Computed values

| Crystal | Space group | System | Functional | Remark | Volume per atom [Å³ per atom] | expt. |
|---|---|---|---|---|---|---|
| N6Ta5 | P63/mcm | +0.5% axial strain in the [11-20] direction | PBE | - | 11.2 | unstrained N6Ta5 (P63/mcm): volume = 10.92 Å³/atom (diffraction) |
| AlCuNiRu | P4mm | -1% axial strain in the [001] direction | RPBE | - | 12.8 | - |
| CaN2ScTl | R3m | - | PBEsol | - | 15.6 | - |
| NiB | Pm-3m | - | PBEsol | - | 7.7 | NiB (Cmcm): volume = 8.02 Å³/atom (diffraction) |
| AlN | P-6m2 | - | PBE | - | 9.0 | AlN (P63mc): volume = 10.43 Å³/atom (diffraction) |
| Al7CoTi4 | Pmmm | - | PBE | not the ground state | 15.4 | - |
| CsNiCl3 | R-3m | - | LDA | doubtful | 22.4 | CsNiCl3 (P63/mmc): volume = 25.93 Å³/atom (100 K, diffraction) |
| Pb2HfSnO6 | I4/m | -1.6% biaxial strain in the (100) plane | PBEsol | - | 13.3 | - |